When Hf2VNbN4 [P-6m2] is calculated with r2SCAN, the density of electronic states g(E) within roughly 0.2 eV on either side of the Fermi level is 0.456 states/eV per atom.

We ran PBEsol on tiemannite (HgSe) (lattice parameters set to CdSe values) (remark: without LO-TO splitting) and found that its highest Γ-point phonon frequency is 131 cm^-1. Measurements on unstrained HgSe (F-43m) find a highest zone-centre phonon of 133 cm⁻¹ (90 K, Raman scattering).

We ran PBE+D3(BJ) on InGa3Se4 [P3m1, trigonal] and found that its calculated electronic band gap is 0.53 eV.

When Cs2AuAsI6 [I4/mmm] is calculated with PBEsol, the calculated electronic band gap is 0.00 eV.

We ran PET-OMAD-S+D3(BJ) (machine-learned potential) on MgCdZnS3 [P3m1, trigonal] and found that its cell volume per atom is 21.5 Å³ per atom.

We ran PBE+D3(BJ) on ZnGeN2 [R3m, rhombohedral] (lattice parameters set to ZnSiN2 values) and found that its minimum optical phonon frequency ω_min at the Γ point (imaginary modes negative) is 100.5 cm^-1.

We ran PBE on In3Al2P2Sb3 [Imm2, orthorhombic] (lattice parameters set to In3Al2As2Sb3 values) and found that its average nearest-neighbor distance is 2.675 Å and its mean bond length between the P site and its 4 nearest neighbours is 2.634 Å.

When a two-dimensional crystal of W2Se3Te (under an in-plane biaxial strain of +1.6%) is calculated with HSE06 (remark: doubtful), the conduction band minimum below the vacuum level is 3.49 eV.

When zinc blende GeC [F-43m, cubic] (+2% biaxial (001) strain at constant perpendicular cell length) is calculated with r2SCAN, the strain energy is 12.19 meV per atom and the mean in-plane stress σ_∥ (positive = tensile) is 8.488 GPa.

When a two-dimensional crystal of ZnHgBr4 (under an in-plane biaxial strain of +1.2%) is calculated with PBE, the conduction band minimum below the vacuum level is 4.87 eV.

When CsN2 [I4/mmm] is calculated with PBEsol (remark: without LO-TO splitting), the highest Γ-point phonon frequency is 1978 cm^-1.

When Sr4Fe4O11 [Cmmm, orthorhombic] is calculated with r2SCAN, the magnetization M is 0.92 Bohr magnetons per atom.